DFT results

Task: estimate the optB88-vdW result for CdO (Fm-3m).
Answer: atomic volume 13.5 A^3/atom
Experimentally, CdO (Fm-3m) has a volume of 12.95 Å³/atom (diffraction).

Q: What does PET-OMat-S (machine-learned potential) give for Cd2SSe2Zn (Imm2)?
A: The formation energy per atom is -0.65 eV/atom.

Task: estimate the PBE+D3(BJ) result for S2Se2TaW (P3m1) (+1% biaxial strain in the (0001) plane).
Answer: electronic density of states near the Fermi level (within about 0.4 eV) 0.339 states/eV per atom, energy difference ΔE with respect to the unstrained lattice 2.769 meV/atom and mean biaxial stress (tension positive) 2.384 GPa

Task: estimate the GW (G₀W₀@PBEsol) result for 3R-MoS2 (R3m) (+1% biaxial strain in the (0001) plane, other dimensions held).
Answer: theoretical bandgap 1.13 eV

Q: What does PBE give for AlN2Sc (P4/mmm)?
A: The formation energy per atom is -1.39 eV/atom.

Task: estimate the PBEsol result for KBiF6 (P42/mcm) (at 4 GPa).
Answer: lattice parameter along the a axis 5.267 Å, lattice parameter c 8.971 Å, ρ 4.831 g/cm3, mean nearest-neighbour (NN) spacing 2.060 Å, shortest center-to-vertex distance in the F coordination polyhedron 1.999 Å and first-shell F bond distance (max.) 2.025 Å

Q: What does r²SCAN give for CdHgS4Zn2 (Cm) (-2.4% biaxial strain in the (010) plane)?
A: The theoretical bandgap is 1.36 eV.

Q: What does MACE-MPA-0 (machine-learned potential) give for fluorite-type PtGa2 (Fm-3m) (remark: without LO-TO splitting)?
A: The highest Γ-point phonon frequency is 155 cm⁻¹.